Computed values

Measurements on BN (F-43m) find a volume of 5.91 Å³/atom (diffraction). Calculations on boron nitride (BN) [Fmm2, No. 42] with r2SCAN+rVV10 yield a volume of 9 Å³/atom.

Calculations on CaRhF5 [C2/c] with DFT (r2SCAN) yield an energy of formation of -2.8 eV/atom.

With DFT (r2SCAN), we obtain for Br|Ge2Si3|CH3 with 12×10¹² electrons per cm² a Stark shift of the gap of 185 meV and a capacitance-equivalent thickness of 1.61 nm.

With VASP (PBEsol with hybrid band edges), we obtain for 4H-SiC, doped with 10^20 cm⁻³ Al, grown at 2200 °C with anion share 1 and 10^−1 bar of hydrogen, annealed at 1200 °C (remark: hydrogen from H2 or its compound with the anion, whichever gives it the lower chemical potential; in holes, at the solubility limit) a log10 of the doping limit per cm³ of 18.02.